Computed values

formula, space group, case, method, remark, IP [eV], measured
α-MgH2, P42/mnm, "(001) surface, 12.0 Å film", r²SCAN, -, 5.72, -
chalcopyrite copper gallium diselenide, "I-42d, No. 122", "(110) surface plane, 4.0 Å film", LDA, -, 5.88, -
WMoS2Se2, "Pm, No. 6", "2D sheet, 2 layers", PBE+D3(BJ), doubtful, 4.42, -
TeO3, R-3c, "(11-20) surface, 5.1 Å film", GGA-PBE, -, 8.70, -
magnesium zinc oxide (Mg3ZnO4), "I4/mmm, No. 139", "(100) surface plane, 4.3 Å film", GGA-PBE, -, 4.92, -
SnGeSi4, "Imm2, No. 44", "(100) surface plane, 4.0 Å film, hydrogen-capped", MS2, -, 5.05, -
GeSi2N4, "P21/m, No. 11", "(010) surface plane, 7.4 Å film", PBE+D3(BJ), -, 5.82, -
t-hafnium oxide, -, "(100) surface plane, 3.6 Å film", GGA-PBEsol, -, 6.13, -
tungstenite (tungsten disulfide), "P63/mmc, No. 194", "2D sheet, 4 layers", r2SCAN+D3(BJ), -, 5.29, "WS2 (R3m): ionisation energy = 5.74 eV (film, 1 layer)"
SiGe, "R-3m, No. 166", "(0001) surface plane, 12.8 Å film, hydrogen-capped", HSE06@PBE, -, 4.90, -
GST, "Cm, No. 8", "(010) surface plane, 6.1 Å film", GGA-PBE, -, 4.54, -
zinc-blende GaSb, F-43m, "(110) surface, 17.6 Å film", PBE+D3, -, 4.49, "ionisation energy = 4.76 eV (single crystal, (110) face, photoelectric threshold)"
alpha-tin selenide, "Pnma, No. 62", "2D sheet, 3 layers", r2SCAN+rVV10, -, 4.57, "SnSe (orthorhombic (GeS-type, Pnma)): ionisation energy = 4.92 eV ((100) face, XPS secondary cut-off)"
boron phosphide, -, 2D sheet, GGA-PBEsol, -, 5.17, -
WSeTe, "P63mc, No. 186", "2D sheet, 3 layers", rVV10, doubtful, 3.61, -
NaBiSSe, "R3m, No. 160", "(11-20) surface plane, 8.2 Å film", GGA-PBEsol, -, 4.83, -
Sb4SSe2Te3, "Cm, No. 8", "2D sheet, 2 layers", PBE+D3(BJ), doubtful, 4.65, -
Zn3O2S, "Imm2, No. 44", "(100) surface plane, 3.5 Å film", PBE+D3(BJ), -, 6.23, -
Ga3PAs2, "Imm2, No. 44", "(010) surface plane, 5.9 Å film", HSE06@PBE, -, 5.55, -
Ga3AlPAs3, "Cm, No. 8", "(010) surface plane, 4.0 Å film", GGA-PBEsol, -, 5.41, -
indium gallium phosphide (In4GaP5), "Imm2, No. 44", "(100) surface plane, 6.1 Å film", HSE06@PBE, -, 5.64, -
H2ZnO2, "P-3m1, No. 164", "2D sheet, 3 layers", r2SCAN+D3(BJ), -, 3.97, -
scandium(III) selenide, "Pnma, No. 62", "(010) surface plane, 7.6 Å film", r²SCAN, -, 6.47, -
alpha-gallium oxide, "R-3c, No. 167", "(10-11) surface plane, 6.2 Å film", HSE06@PBE, -, 9.15, -
LiGaS2, R3m, "(11-20) surface, 9.0 Å film", HSE06@PBE, -, 6.63, -
BaAg2TiSe4, I222, "(001) surface, 12.6 Å film", GGA-PBEsol, -, 5.06, -
rutile tin dioxide, -, "(100) surface plane, 11.9 Å film", HSE06@PBE, -, 9.30, "SnO2 (rutile, P42/mnm): ionisation energy = 8.5 eV"
Li2SiO3, Cmc21, "(110) surface, 4.6 Å film", GGA-PBE, -, 6.60, -
mercury telluride, "F-43m, No. 216", "(110) surface plane, 6.9 Å film", GGA-PBEsol, -, 4.89, HgTe (F-43m): ionisation energy = 5.5 eV (photoelectric threshold)
Ge5Si, P3m1, "(11-20) surface, 8.1 Å film, hydrogen-capped", GGA-PBE, -, 4.53, -
Cu2O, Pn-3m, "(111) surface, 5.0 Å film", LDA, -, 5.64, "ionisation energy = 5.78 eV ((111) face, 90 K, 6 eV laser photoemission)"
GeBi2Te4, R-3m, "sheet, 1 layer", LDA, -, 5.33, -